rhombohedral tungsten molybdenum selenide WMoSe4 (space group R3m), As_Se defect (site 4 of 4), 1 out of 16
functional: rev-vdW-DF2
computed maximum gap around the Fermi energy: 0.726 eV
computed energy separation between the highest filled and lowest empty states: 0.000 eV
experimental value: Mo0.5W0.5Se2 (monolayer, P63/mmc): optical gap 1.57 eV (monolayer, 300 K, photoluminescence)

monoclinic Al2AsN (space group Cm)
functional: HSE06
remark: doubtful: it includes the strain energy of another functional's geometry
alloy formation enthalpy from the P63mc parent compounds AlN and AlAs: 231.9 meV/atom

InAl3As3P (space group Pm)
functional: r²SCAN
speed of sound (shear waves, polycrystal): 3.248 km s⁻¹
Debye temperature from elastic constants: 375.5 K

hexagonal Zr-Fe-Ga compound ZrFeGa (space group P-62m)
functional: GGA-PBEsol
electronic density of states near the Fermi level (within about 0.4 eV): 0.951 states/eV per atom

GaAl6P7 (space group R3), neutral Al vacancy (site 2 of 2), 28-atom cell, from the pure elements
functional: vdW-DF2
defect formation energy: 5.01 eV

hexagonal titanium gallium aluminum nitride Ti4GaAlN2 (space group P-6m2), neutral O_i defect, simulation box of 32 atoms
functional: r2SCAN+rVV10
electronic density of states near the Fermi level (within about 0.4 eV): 0.402 states/eV per atom

orthorhombic lead iron niobium oxide Pb2FeNbO6 (space group Amm2), neutral V_Pb defect, simulation box of 30 atoms
functional: r2SCAN-L
remark: not the ground state
electronic density of states near the Fermi level (within about 0.4 eV): 0.134 states/eV per atom
near-E_F spin polarization: -1.51 %
net μ_spin per cell: 11.93 μB
largest local spin magnetic moment μ_spin: 3.457 μB

hexagonal Sc-Pd-Ga compound ScPd2Ga (space group P63/mmc), (10-10)-oriented surface, 7.4 Å thick film
functional: HSE06
remark: doubtful: it includes the strain energy of another functional's geometry
surface energy: 1.68 J/m^2

calcium manganese oxide Ca2MnO4, (010)-cut slab, with a thickness of about 14 Å, orientation given in the ordered crystal's own axes
functional: TASK
largest local spin magnetic moment μ_spin: 3.191 μB

tetragonal hafnium niobium vanadium carbide HfNb2VC4 (space group I4/mmm), (100)-oriented surface, 11.1 Å thick film
functional: GGA-PBEsol
electronic density of states near the Fermi level (within about 0.2 eV): 0.475 states/eV per atom

Ti2WPd3Ge3 (space group Amm2), neutral Ge vacancy (next to 6 Pd, 2 Ti and 1 W), 36-atom cell, from the pure elements
functional: PET-MAD-S 1.6 (machine-learned potential)
defect formation energy: 1.53 eV

tetragonal copper chromium sulfide Cu2CrS4 (space group P-42m)
functional: rVV10
ΔH_f: -0.48 eV atom⁻¹